First-principles data

1. CoAlCl$_{6}$ (space group #12): optB88-vdW formation energy per atom -1.6 eV per atom
2. Ca$_{2}$N$_{2}$S (space group #15): DFT (LDA) atomic volume 16 A^3/atom
3. RbTaP$_{2}$O$_{8}$ (space group #12), ε_[001] = +1.5%, uniaxial: DFT-HSE06 d$_{max}$ from Ta to its first coordination shell 1.965 angstrom
4. PdPt$_{3}$Si$_{4}$ (space group #9): PET-OMat-S (machine-learned potential) isotropic shear modulus μ (Hill approximation) 62.67 GPa, VRH-averaged elastic modulus E 167.1 GPa, highest Γ-point phonon frequency of the simulation cell 402.2 cm^-1, total-energy difference E − E(ordered Pm) -1.313 meV atom⁻¹, Poisson's ratio (Voigt–Reuss–Hill average) 0.333, polycrystalline longitudinal sound velocity 4.788 km/s
5. FeCo (space group #166): PBEsol+SOC magnetic moment 1.9 μB/atom [measured: FeCo (Pm-3m): saturation moment per atom 2.42 μB (ordered alloy)]
6. Ba$_{2}$Nb$_{3}$O$_{8}$ (space group #12): DFT-r2SCAN formation energy per atom -2.9 eV per atom
7. Pb$_{2}$ZrTiO$_{6}$ (space group #25), (001) in-plane biaxial strain of -1.5%: DFT-PBEsol (remark: doubtful) effective mass of electrons 1.06 m_e
8. ZnSc2SnN4 (space group Pm): DFT-r2SCAN effective mass of electrons 0.20 m_e
9. CuGaSTe (space group Cc): DFT-r2SCAN K$_{0}$ 67 GPa
10. Sn$_{2}$GeZnO$_{4}$ (space group #6): DFT (LDA) (remark: doubtful: it includes the strain energy of another functional's geometry) formation energy per atom -1.4 eV per atom
11. CsAuC$_{2}$ (space group #131): PET-OMat-S+D3(BJ) (machine-learned potential) formation energy per atom 0.2 eV per atom
12. Nb$_{2}$Ru (space group #139): AM05 optical reflectance for 589 nm light 62.51 %, refractive index at a wavelength of 589 nm 4.542, extinction coefficient κ (λ = 589 nm) 4.213, refractive index at a wavelength of 193 nm 0.925, extinction coefficient κ (λ = 193 nm) 2.947
13. Zr$_{4}$NbN$_{4}$ (space group #87): WC calculated VBM–CBM gap 0.0 eV
14. C8H8BrNSe2 (space group P21), at 2 GPa: HSE06+D3(BJ) calculated E$_{g}$ (direct) 2.260 eV
15. Ba$_{2}$LaTaO$_{6}$ (space group #14), strained +4.5% in shear between [001] and [010]: MACE-MPA-0 (machine-learned potential) strain energy 3.855 meV atom⁻¹, τ 1.799 GPa
16. RaSr2Pb6As6 (space group P-31m): PET-MAD-S 1.6 (machine-learned potential) (remark: without LO-TO splitting) top zone-centre optical mode 159 cm^-1
17. HgPb$_{4}$S$_{3}$Se$_{2}$ (space group #139): DFT-PBEsol (remark: doubtful: the gap is so narrow that the bands may be crossed or inverted) calculated VBM–CBM gap 0.1 eV
18. Pb$_{3}$CdSe$_{4}$ (space group #38), under 3 GPa: DFT (LDA) atomic volume 24 A^3/atom
19. Ti$_{3}$Co$_{4}$ (space group #139): DFT-r2SCAN density of states within about 0.2 eV of the Fermi energy 0.566 states/eV per atom, maximum site-projected spin moment 1.687 μ_B
20. RhIn$_{2}$ (space group #225): PET-OMat-S (machine-learned potential) atomic volume 22 A^3/atom
21. Nb$_{2}$WVO$_{8}$ (space group #65): DFT (LDA) (remark: not the ground state) magnetic moment 0.2 μB/atom
22. AgIn$_{2}$Cl$_{7}$ (space group #166): vdW-DF-cx atomic volume 24 A^3/atom
23. AgMn$_{2}$GaSe$_{4}$ (space group #121): DFT-r2SCAN (remark: not the ground state) directional harmonic mean hole mass ⟨1/m$_{h}$*⟩⁻¹ 0.257 m_e, maximum site-projected spin moment 4.424 μ_B
24. TiNbCo$_{2}$Si$_{4}$ (space group #115): DFT (LDA) (remark: doubtful: it includes the strain energy of another functional's geometry) formation energy per atom -0.5 eV per atom
25. LaSn$_{2}$BiO$_{6}$ (space group #148), ε_[11$\bar{2}$0] = +1.5%, uniaxial: DFT-r2SCAN calculated E$_{g}$ (direct) 1.694 eV
26. VMn$_{2}$GaO$_{6}$ (space group #146), (0001) in-plane biaxial strain of -1.6%: DFT-PBEsol atomic volume 10 A^3/atom
27. baddeleyite-type HfO$_{2}$, strained +4.5% in shear between [010] and [001]: DD-RSH-CAM calculated E$_{g}$ (direct) 6.817 eV [measured: unstrained HfO2 (monoclinic, P21/c): smallest direct gap 5.61 eV (powder, 300 K, diffuse reflectance)]
28. Be3HgS4 (space group P-43m): DFT-r2SCAN calculated E$_{g}$ (direct) 2.715 eV
29. Ag$_{3}$NO$_{3}$Se (space group #161): MACE-MPA-0 (machine-learned potential) formation energy per atom -0.1 eV per atom
30. HfS$_{3}$ (space group #63): DFT (LDA) calculated VBM–CBM gap 0.7 eV [measured: HfS3 (P21/m): band gap 1.95 eV]
31. Zn2B2SiO7 (space group P-421m): SevenNet-0 (machine-learned potential) atomic volume 9 A^3/atom
32. CuAsSe$_{4}$ (space group #12): DFT-PBEsol density of states within about 0.2 eV of the Fermi energy 0.505 states/eV per atom